First-principles data

[r2SCAN] Y4GaN3 (space group No. 194): average volume per atom = 17.2 Å3/atom
[r²SCAN+rVV10] monoclinic gadolinium(III) oxide: average volume per atom = 14.3 Å3/atom; vs measured: Gd2O3 (Ia-3): volume 15.70 Å³/atom (diffraction)